DFT results

With PBE+U, we obtain for EuInAlO4 (C2) an average volume per atom of 16.6 Å³/atom. Calculations on TiTaAl4 (Amm2) (-1% biaxial strain in the (010) plane) with PBE yield an average volume per atom of 15.9 Å³/atom. Calculations on InGa2N3 (P63mc) with GFN1-xTB (tight binding) yield an average volume per atom of 14.3 Å³/atom. With PBE, we obtain for Ta3VS10 (Pmm2) (at 2 GPa) an average volume per atom of 21.6 Å³/atom. Calculations on skippenite (Bi2Se2Te) (R-3m) with rev-vdW-DF2 yield an average volume per atom of 30.8 Å³/atom. When it is measured, the volume is 29.43 Å³/atom (diffraction). Calculations on ScYAl2O6 (P-3m1) with SevenNet-l3i5 (machine-learned potential) yield an average volume per atom of 11.3 Å³/atom. Calculations on Ti3VC2N2 (R3m) ((0001) biaxial strain, ε = -4.5%) with PBEsol yield an average volume per atom of 8.8 Å³/atom. Calculations on Cd4S3Se (Cm) (at 4 GPa) with PBE+D3(BJ) yield an average volume per atom of 24.2 Å³/atom.